Benchmark for B2 TiCo

Debye temperature. Calculations give 312.5 K with SevenNet-0 (machine-learned potential), 508.1 K with r2SCAN, 304.5 K with EAM (force field), 354.3 K with MACE-MPA-0 (machine-learned potential), 446.5 K with PBE, 394.4 K with PBEsol, 427.9 K with PET-OMat-S (machine-learned potential) and 516.5 K with r2SCAN+rVV10. Measurements give 400 K (from elastic constants, quoted from Siethoff).

C44. Calculations give 116 GPa with HSE06, 59.2 GPa with LDA, 118 GPa with PBE0, 81.1 GPa with revPBE+D3, 124 GPa with r2SCAN0, 66.94 GPa with PBE, 92.7 GPa with r2SCAN+rVV10, 58.3 GPa with vdW-DF2, 58.9 GPa with optB88-vdW, 54.4 GPa with BLYP, 64.82 GPa with PBEsol, 68.2 GPa with revPBE, 89.8 GPa with r2SCAN and 87.65 GPa with EAM (force field). Experiment gives 68 GPa (rectangular parallelepiped resonance).

C11. Calculations give 272 GPa with HSE06, 191.1 GPa with SevenNet-0 (machine-learned potential), 276 GPa with r2SCAN, 250 GPa with vdW-DF-cx, 277 GPa with revPBE+D3, 237 GPa with LDA, 253.5 GPa with PBE, 233.2 GPa with PBEsol, 290 GPa with r2SCAN0, 283.5 GPa with r2SCAN+rVV10, 287 GPa with r2SCAN+D3, 284 GPa with PBE0, 291 GPa with HSEsol and 248 GPa with optB86b-vdW. In the lab it is 203 GPa (rectangular parallelepiped resonance).